{"formula": "Cd₅Se₄Te₂Zn", "sg": "P3m1, trigonal", "xc": "DFT (LDA)", "remark": "doubtful: it includes the strain energy of another functional's geometry", "E_f [eV atom⁻¹]": -0.4}
{"formula": "La2CuAgPt4Zn4", "sg": "P2/m", "xc": "SevenNet-0 (machine-learned potential)", "V/N [Å^3/atom]": 18}
{"formula": "SnHg2TeSSe", "sg": "P21", "xc": "DFT (PBEsol)", "wavenumber of the lowest-lying optical phonon at the Brillouin zone centre (negative if imaginary) [cm^-1]": 22.78}
{"formula": "Al₂CaO₆Ti", "sg": "R3̄, rhombohedral", "xc": "rigid-ion Morse (force field)", "bulk elastic modulus [GPa]": 129}
{"formula": "Ag₄GePd₄", "sg": "I4/mmm, tetragonal", "xc": "rev-vdW-DF2", "density of electronic states g(E) within roughly 0.2 eV on either side of the Fermi level [states/eV per atom]": 0.404}
{"formula": "Pt₃W", "sg": "I4/mmm, tetragonal", "case": "at 5 GPa", "xc": "SG4", "wavenumber of the lowest-lying optical phonon at the Brillouin zone centre (negative if imaginary) [cm^-1]": 120.2}
{"formula": "Cl₅CoCs₂F", "sg": "I4mm, tetragonal", "xc": "DFT (PBEsol)", "bulk elastic modulus [GPa]": 11}
{"formula": "ordered Cd₀.₂₅Zn₀.₇₅O", "sg": "Amm2, orthorhombic", "lab value": "Cd0.25Zn0.75O (alloy, P63mc): band gap 2.46 eV (film, near-band-edge luminescence)", "xc": "HISS", "calculated energy band gap [eV]": 2.8}
{"formula": "La2Ag2SiSn", "sg": "P3m1", "xc": "DFT (PBEsol)", "bulk elastic modulus [GPa]": 75}
{"formula": "BaReN3", "sg": "Cmcm", "case": "on the lattice of BaMnN3", "xc": "hybrid DFT (HSE06)", "calculated energy band gap [eV]": 0.0}
{"formula": "ordered Cd₀.₂Mg₀.₈S₀.₂Se₀.₈", "sg": "Imm2, orthorhombic", "xc": "r2SCAN0", "calculated energy band gap [eV]": 4.1}
{"formula": "Br₂Cl₄Cs₂Se", "sg": "I4/mmm, tetragonal", "case": "+3% biaxial strain in the (001) plane, other dimensions held", "xc": "DFT (PBEsol)", "calculated energy band gap [eV]": 2.3}
{"formula": "In2C3N6", "sg": "C2/m", "case": "+3% uniaxial strain along [100], other dimensions held", "xc": "hybrid DFT (HSE06)", "calculated energy band gap [eV]": 2.2}
{"formula": "ordered Si₀.₅Sn₀.₅", "sg": "Cm, monoclinic", "xc": "DFT (PBEsol)", "wavenumber of the lowest-lying optical phonon at the Brillouin zone centre (negative if imaginary) [cm^-1]": 40.36}
{"formula": "ordered VCoSi₀.₂₅Ge₀.₇₅", "sg": "P4̄3m, cubic", "xc": "DFT (PBEsol)", "E_f [eV atom⁻¹]": -0.5}
{"formula": "La2CrMoO8", "sg": "C2", "xc": "DFT (PBEsol)", "calculated energy band gap [eV]": 0.0}
{"formula": "PdTe5", "sg": "P2/m", "xc": "DFT (PBEsol)", "density of electronic states g(E) within roughly 0.4 eV on either side of the Fermi level [states/eV per atom]": 0.458}
{"formula": "OS₃Si₂", "sg": "C2, monoclinic", "xc": "DFT (PBEsol)", "V/N [Å^3/atom]": 20}
{"formula": "ordered GaAs₀.₆Sb₀.₄", "sg": "R3m, rhombohedral", "xc": "DFT (PBEsol)", "wavenumber of the lowest-lying optical phonon at the Brillouin zone centre (negative if imaginary) [cm^-1]": 34.87, "κl,avg (300 K) [W/(m·K)]": 17.63, "basal-plane (⊥ c) lattice thermal conductivity at T = 300 K [W/(m·K)]": 19.21, "isotopically pure lattice thermal conductivity κ_pure at 300 K, averaged over x, y and z [W/(m·K)]": 17.97}
{"formula": "vacancy-ordered double perovskite Rb2TiCl6", "sg": "Fm-3m", "xc": "hybrid DFT (HSE06)", "calculated smallest valence-to-conduction band gap at the same k-point [eV]": 3.617}
{"formula": "ordered In₁.₅Ga₀.₅O₃", "sg": "R3, rhombohedral", "xc": "hybrid DFT (HSE06)", "calculated smallest valence-to-conduction band gap at the same k-point [eV]": 3.103}
{"formula": "ordered Rb₀.₅K₀.₅Sr₀.₇₅Ca₀.₂₅As", "sg": "Fmm2, orthorhombic", "xc": "r2SCAN+D3(BJ)", "V/N [Å^3/atom]": 37}
{"formula": "AgAsGa₂Te₂", "sg": "I4̄m2, tetragonal", "xc": "DFT (PBEsol)", "G_Hill [GPa]": 21.26, "isotropic Young's modulus in the Voigt–Reuss–Hill (VRH) scheme [GPa]": 56.40, "c11 [GPa]": 86.10, "c12 [GPa]": 29.35, "c13 [GPa]": 44.47, "c33 [GPa]": 79.83}
{"formula": "Na2Ag2Cl3Br", "sg": "P4/mmm", "xc": "DFT (r2SCAN)", "conduction-band effective mass [mₑ]": 0.31}